Computed values

We ran PBEsol on rhombohedral Si4CGe3 (R3m) and found that its density of states N(E) averaged over approximately EF ± 0.4 eV is 0.120 states/eV per atom.
We ran r2SCAN on rhombohedral ordered TiTa0.5Nb0.5Ru2 (R-3m) and found that its lattice parameter a is 4.407 Å and its lattice parameter c is 21.61 Å.
We ran PBE on the (11-20) surface of K2NaCl3 (P-3m1) (4.3 Å film) and found that its calculated E_gap is 4.53 eV.
We ran PBEsol on a 2D sheet of MnBiSbTe4 and found that its ionisation energy is 4.45 eV.
We ran HSE06@PBE on a 2D sheet of monoclinic YCl3 (C2/m) (1 layer) and found that its calculated E_gap is 6.64 eV.
We ran revPBE on hexagonal Mg6LuSc (P-6m2) and found that its density of states N(E) averaged over approximately EF ± 0.4 eV is 0.748 states/eV per atom.
When a 2D sheet of monoclinic ordered MgCl0.5Br1.5 (P2/m) (2 layers) is calculated with PBE+D3, the electron affinity χ is 2.56 eV.
We ran r2SCAN on a (100)-oriented surface of orthorhombic Si2CGe (Pmn21) (6.7 Å film) and found that its ionisation energy is 5.04 eV.
When a (11-20)-oriented surface of trigonal HfMoC (P3m1) (4.7 Å film) is calculated with RPBE, the WF is 3.26 eV.
We ran r2SCAN on the (010) surface of VCoSi (Pnma) (7.0 Å film) and found that its WF is 4.80 eV.
We ran B3LYP on a neutral S-on-Sn antisite in ZrSnS3Se (P3m1) (24-atom cell) and found that its calculated largest spacing between adjacent energy levels near the Fermi level is 1.666 eV and its calculated ε(lowest unoccupied) − ε(highest occupied) is 1.666 eV.
When Pb substituting for Li in ferroelectric LiNbO3 (R3c) (1 in 8) is calculated with r2SCAN (remark: doubtful: it includes the strain energy of another functional's geometry), the substitution energy is 4.27 eV.
We ran PBEsol on Ta substituting for Nb in D022 NbAl3 (I4/mmm) (1 in 9) and found that its lattice parameter a is 3.825 Å, its lattice parameter c is 8.556 Å, its mean distance between the dopant and its 12 nearest neighbours is 2.814 Å and its volume change per atom is -0.050 %.
When O substituting for C in HfNbCN (R3m) (1 in 7) is calculated with r2SCAN, the density of states N(E) averaged over approximately EF ± 0.4 eV is 0.333 states/eV per atom.
When a neutral C vacancy (next to 2 Hf and 4 Ta) in cubic HfTa3C4 (Pm-3m) (32-atom cell, from the pure elements) is calculated with r2SCAN, the formation energy is 1.02 eV.
We ran RPBE on ferroelectric LiTaO3 (R3c) and found that its calculated E_gap is 3.93 eV. As measured, LiTaO3 (R3c) has a band gap of 4.6 eV.
When InN is calculated with LDA, the volume is 15.0 Å3/atom. Measurements on InN (P63mc) find a volume of 15.39 Å³/atom (diffraction).
We ran PBE on RbKRhF6 (F-43m) and found that its largest local magnetic moment (spin contribution) is 0.633 Bohr magnetons.
When the (001) surface of WTiO4 (P21/c) (5.0 Å film) is calculated with optB88-vdW, the calculated Eg (direct) is 0.414 eV.
When the (110) surface of B2 NiMn (Pm-3m) (12.2 Å film) is calculated with PBEsol, the density of states N(E) averaged over approximately EF ± 0.2 eV is 0.637 states/eV per atom, the spin polarization ratio near the Fermi energy is -32.69 % and the largest local magnetic moment (spin contribution) is 3.671 Bohr magnetons.
We ran PET-OMat-S (machine-learned potential) on rhombohedral ordered Mg3Sb1.5As0.5 (R-3m) and found that its Debye temperature derived from elastic moduli is 271.3 K.
When the (100) surface of SiO2 (I41/amd) (3.5 Å film) is calculated with r2SCAN, the calculated E_gap is 5.87 eV. Experimentally, bulk SiO2 (quartz, P3121) has a band gap of 9.3 eV (single crystal, 298 K, indirect).
We ran SevenNet-l3i5 (machine-learned potential) on Al substituting for Sn (site 1 of 3) in SnSiC2 (P3m1) (1 in 9) and found that its substitution energy is -1.48 eV.
When the (10-10) surface of Cd3MgZn2O6 (P31m) (5.1 Å film) is calculated with LDA, the calculated Eg (direct) is 1.389 eV.
We ran PBEsol0 on monoclinic Ba2LaNbO6 (C2/m) and found that its calculated largest spacing between adjacent energy levels near the Fermi level is 5.235 eV and its calculated ε(lowest unoccupied) − ε(highest occupied) is 5.235 eV.
We ran r2SCAN+D3(BJ) on orthorhombic Mo3VS8 (Pmm2) and found that its volume is 17.6 Å3/atom.
We ran PBEsol on Sn substituting for In (site 3 of 3) in monoclinic ordered InP0.6As0.4 (Cm) (1 in 15) (remark: doubtful) and found that its substitution energy is 0.87 eV.
We ran MACE-MPA-0+D3(BJ) (machine-learned potential) on cubic AlN (Fm-3m) and found that its maximum zone-centre vibrational frequency of the computational cell is 741.5 cm-1.
When monoclinic ordered W0.5Mo0.5SSe (Cm) is calculated with PBE+D3(BJ), the average interlayer spacing is 6.214 Å.
When In substituting for Hg in hexagonal KHgAs (P63/mmc) (1 in 8) is calculated with MACE-MPA-0 (machine-learned potential), the substitution energy is 0.27 eV.
When a (001)-oriented surface of monoclinic Si (C2/m) (4.7 Å film, hydrogen-capped) is calculated with PBEsol, the calculated Eg (direct) is 1.939 eV. When bulk Si (phase not stated) is measured, the smallest direct gap is 3.4 eV (4.2 K, at Γ point).
When a neutral Se-on-S antisite defect in hexagonal ordered AlSe0.5S0.5 (P-6m2) (32-atom cell, from the pure elements) is calculated with rev-vdW-DF2, the formation energy is 0.52 eV.